DFT results

Compound; Symmetry; Method; V/N [A^3/atom]; experiment
HfRh; Pm-3m; revTPSS; 16.9; volume 16.80 Å³/atom (diffraction)